With HSE06, we obtain for Se<sub>S</sub> in MnS [Cmc2<sub>1</sub>, orthorhombic] (1 in 16) a theoretical widest gap near the Fermi level of 3.604 eV, a theoretical gap between filled and empty levels of 3.604 eV, a net spin moment of the cell of 0.000 μB and a largest spin moment on one atom of 4.221 μB.

Calculations on N<sub>O</sub> (6-fold site) in tetragonal Sr<sub>2</sub>NiWO<sub>6</sub> (8.33% N) with PBEsol (remark: doubtful) yield a theoretical widest gap near the Fermi level of 0.264 eV. Experiment gives undoped Sr2NiWO6 (I4/m) a band gap of 3.3 eV (powder, UV-vis diffuse reflectance).

With LDA, we obtain for a neutral P interstitial in Al3PAs2 [Imm2] (54-atom cell) a theoretical widest gap near the Fermi level of 0.308 eV and a theoretical gap between filled and empty levels of 0.000 eV.

Calculations on Ge<sub>Si</sub> (site 2 of 3) in ordered Sn<sub>1.5</sub>Si<sub>1.5</sub>N<sub>4</sub> [Pm, monoclinic] (1 in 6) with r²SCAN+D3(BJ) yield a theoretical widest gap near the Fermi level of 1.872 eV and a theoretical gap between filled and empty levels of 1.872 eV.

Calculations on MgZn<sub>5</sub>S<sub>3</sub>Te<sub>3</sub> [Pm, monoclinic] with GLLB-SC yield a theoretical widest gap near the Fermi level of 1.595 eV and a theoretical gap between filled and empty levels of 1.595 eV.

With LDA, we obtain for Ge<sub>Al</sub> (site 3 of 6) in ordered AlP<sub>0.5</sub>As<sub>0.5</sub> [P3m1, trigonal] (1 in 24) (remark: doubtful: the moment doesn't fit the electron count, so bands are partly filled on this k-mesh) a theoretical widest gap near the Fermi level of 0.502 eV and a theoretical gap between filled and empty levels of 0.000 eV.

With HSE06@PBE, we obtain for a neutral Al-on-In antisite (site 3 of 3) in In3GaAl2N6 [P3m1] (36-atom cell) a theoretical widest gap near the Fermi level of 1.844 eV and a theoretical gap between filled and empty levels of 1.844 eV.

Calculations on a neutral O interstitial in diamond cubic Si [Fd-3m] (32-atom cell) with WC yield a theoretical widest gap near the Fermi level of 0.450 eV and a theoretical gap between filled and empty levels of 0.450 eV. Experimentally, undoped Si (diamond, Fd-3m) has a band gap of 1.11 eV (298 K).

Calculations on ordered InGa<sub>0.5</sub>Al<sub>0.5</sub>O<sub>3</sub> [P-6m2, hexagonal] with HSE06@PBE yield a theoretical widest gap near the Fermi level of 3.522 eV and a theoretical gap between filled and empty levels of 3.522 eV.

Calculations on ZnO [P4<sub>2</sub>/mnm, tetragonal] with TASK yield a theoretical widest gap near the Fermi level of 2.049 eV and a theoretical gap between filled and empty levels of 2.049 eV. In experiments on ZnO (phase not stated), the band gap is 3.37 eV (direct, bulk, approximate).

Calculations on neutral B<sub>Ga</sub> in calcite-type GaBO<sub>3</sub> [R-3c, rhombohedral] (40-atom cell) with PW91 yield a theoretical widest gap near the Fermi level of 3.406 eV and a theoretical gap between filled and empty levels of 3.406 eV.

With PBE+D3(BJ), we obtain for neutral V<sub>Al</sub> in GaAlO<sub>3</sub> [R32, rhombohedral] (40-atom cell) a theoretical widest gap near the Fermi level of 3.843 eV and a theoretical gap between filled and empty levels of 0.019 eV. When GaAlO3 (alloy, R-3c) is measured, the band gap is 6.45 eV (film, XPS energy-loss onset).